Simulation summary

Q: What does GW (G₀W₀@HSE06) give for HgI in I4/mmm?
A: The calculated electronic band gap is 3.18 eV.
As measured, it has a band gap of 2.37 eV (at 300 K, by optical absorption, on a single crystal).

Q: What does r²SCAN+rVV10 give for hexagonal MoCoGaC in P6$_3$mc?
A: The calculated electronic band gap is 0.00 eV.

Task: estimate the HLE16 result for Ca3Ti2O7 in Cmc21 (at 5 GPa).
Answer: calculated electronic band gap 2.37 eV
Experiment gives Ca3Ti2O7 (Cmc21) at ambient pressure a band gap of 3.94 eV (single crystal, 300 K, optical absorption).

Task: estimate the evGW@r²SCAN result for CuNCO in P21/m (-1.5% biaxial strain in the (001) plane).
Answer: calculated electronic band gap 5.32 eV

Q: What does LDA give for RuNi6Cu in P4/mmm?
A: The calculated electronic band gap is 0.00 eV.

Q: What does r²SCAN+D3(BJ) give for trigonal Cd$_5$PbS$_3$Se$_3$ in P3m1 (cell parameters taken from Cd$_5$HgS$_3$Se$_3$)?
A: The calculated electronic band gap is 1.42 eV.

Q: What does PBEsol give for rhombohedral ordered Sn$_{0.5}$Ge$_{0.5}$Se in R-3m (+2% uniaxial deformation along [11-20])?
A: The calculated electronic band gap is 0.00 eV.

Q: What does PBEsol give for orthorhombic HfSiO$_4$ in Cmmm?
A: The calculated electronic band gap is 1.77 eV.
Experiment gives HfSiO4 (amorphous) a band gap of 6.0 eV.